Calculated properties

[PBEsol] Sc2RuNi (P4/mmm): mean density of states in a window of roughly ±0.2 eV centred on EF = 0.386 states/eV per atom, average Fermi velocity = 4.468 10⁵ m/s, G_Hill = 65.03 GPa, Young's modulus E in the Hill approximation = 168.6 GPa, elastic tensor component C11 = 252.9 GPa, elastic tensor component C12 = 81.32 GPa
[optB88-vdW] BaRh₂Ga₃ (P6/mmm): mean density of states in a window of roughly ±0.2 eV centred on EF = 0.715 states/eV per atom
[PBEsol] ordered Mg₀.₅Zn₀.₅Cu (P4/mmm): mean density of states in a window of roughly ±0.2 eV centred on EF = 0.262 states/eV per atom, direction-averaged Drude plasma frequency = 8.863 eV, ωp (basal plane) = 8.824 eV, bare c-axis plasma frequency ωp,c = 8.938 eV, orientation-averaged ρλ product = 7.760 10⁻¹⁶ Ω m², resistivity–mean free path product in the basal plane = 7.731 10⁻¹⁶ Ω m²
[SCAN] YCo₄Ga (F4̄3m): mean density of states in a window of roughly ±0.2 eV centred on EF = 1.148 states/eV per atom, spin polarization near EF = -52.59 %, largest local magnetic moment (spin contribution) = 1.727 μ_B; vs experimental value: YCo4Ga (alloy, P6/mmm): ordered moment = 1 μB (for Co, 293 K, neutron powder diffraction)
[HSEsol] LaScPt₂Zn (I4̄m2), +1.5% biaxial strain in the (001) plane: mean density of states in a window of roughly ±0.2 eV centred on EF = 0.520 states/eV per atom, strain energy Es = 4.110 meV atom⁻¹, direction-averaged in-plane stress σip (positive for tension) = 1.976 GPa
[HSE12s] Sc2Ge (P4/nmm): mean density of states in a window of roughly ±0.2 eV centred on EF = 0.352 states/eV per atom
[OFR2] CoB (Pnma): mean density of states in a window of roughly ±0.2 eV centred on EF = 0.212 states/eV per atom
[r²SCAN] In2S (Cmcm), -4.5% biaxial strain in the (001) plane, other dimensions held: mean density of states in a window of roughly ±0.2 eV centred on EF = 0.203 states/eV per atom, strain energy Es = 48.78 meV atom⁻¹, direction-averaged in-plane stress σip (positive for tension) = -8.016 GPa
[PBEsol] perovskite Ti₃AlC, +2.25% uniaxial strain along [110], other dimensions held: mean density of states in a window of roughly ±0.2 eV centred on EF = 0.616 states/eV per atom, strain energy Es = 6.385 meV atom⁻¹, σ_uniaxial (tensile > 0) = 6.220 GPa
[HSE06] NbPd₄ (I4/m), -1.5% biaxial strain in the (001) plane, other dimensions held: mean density of states in a window of roughly ±0.2 eV centred on EF = 0.518 states/eV per atom, strain energy Es = 9.222 meV atom⁻¹, direction-averaged in-plane stress σip (positive for tension) = -6.852 GPa
[r2SCAN+SOC] In₂Al₃AsBi₄ (R3m): mean density of states in a window of roughly ±0.2 eV centred on EF = 0.070 states/eV per atom
[LDA] TaMo (Fd3̄m): mean density of states in a window of roughly ±0.2 eV centred on EF = 0.659 states/eV per atom, average Fermi velocity = 7.232 10⁵ m/s
[LDA] SnSi7 (P3m1): mean density of states in a window of roughly ±0.2 eV centred on EF = 0.113 states/eV per atom
[TM] ordered Hf₀.₅Zr₀.₅Mn₂ (F4̄3m): mean density of states in a window of roughly ±0.2 eV centred on EF = 0.916 states/eV per atom, spin polarization near EF = 40.59 %, largest local magnetic moment (spin contribution) = 0.915 μ_B
[SG4] Ir₂PtNi (Pmmm): mean density of states in a window of roughly ±0.2 eV centred on EF = 1.271 states/eV per atom, average Fermi velocity = 3.023 10⁵ m/s, G_Hill = 144.6 GPa, Young's modulus E in the Hill approximation = 378.1 GPa, Poisson's ratio (Voigt–Reuss–Hill average) = 0.307, longitudinal acoustic velocity (polycrystalline average) = 5.140 km s⁻¹
[MS-PBEl] Ti2In (Cmcm): mean density of states in a window of roughly ±0.2 eV centred on EF = 0.882 states/eV per atom